{"compound": "TaAuCu", "space_group": "#129", "method": "GGA-PBEsol", "cell volume per atom [Å³/atom]": 16}
{"compound": "In", "space_group": "I4/mmm", "method": "r²SCAN", "cell volume per atom [Å³/atom]": 26, "experiment": "volume = 25.49 Å³/atom (diffraction)"}
{"compound": "CsNaZn2P2", "space_group": "#99", "method": "r²SCAN", "cell volume per atom [Å³/atom]": 24}
{"compound": "MgTiRh4Zn2", "space_group": "#123", "system": "P4/mmm-type order, 33% pairs of dissimilar atoms", "method": "r²SCAN", "cell volume per atom [Å³/atom]": 14}
{"compound": "C18H10Cl2O2S2", "space_group": "#2", "system": "under an applied pressure of 2 GPa", "method": "PET-MAD-S 1.6+D3(BJ) (machine-learned potential)", "cell volume per atom [Å³/atom]": 10, "experiment": "C18H10Cl2O2S2 (P-1) at ambient pressure: volume = 11.20 Å³/atom (130 K, diffraction)"}
{"compound": "SrRhO6Br", "space_group": "#149", "method": "r²SCAN", "cell volume per atom [Å³/atom]": 13}
{"compound": "antiperovskite Fe3CuN", "method": "GGA-PBEsol", "cell volume per atom [Å³/atom]": 10}
{"compound": "Be2Sn2P3Bi", "space_group": "#5", "method": "PET-OMAD-S (machine-learned potential)", "cell volume per atom [Å³/atom]": 22}
{"compound": "CH3GeNO", "space_group": "#62", "system": "under an applied pressure of 2 GPa", "method": "HSE06+D3", "cell volume per atom [Å³/atom]": 11}
{"compound": "Al7GaP2As6", "space_group": "#25", "method": "GGA-PBEsol", "cell volume per atom [Å³/atom]": 22}
{"compound": "V8Co", "space_group": "I4/mmm", "method": "PET-OMat-S (machine-learned potential)", "cell volume per atom [Å³/atom]": 13}
{"compound": "C11H13ClN2O", "space_group": "#2", "system": "+1.5% axial strain in the [100] direction", "method": "rVV10", "cell volume per atom [Å³/atom]": 9, "experiment": "unstrained C11H13ClN2O (P-1): volume = 9.93 Å³/atom (296 K, diffraction)"}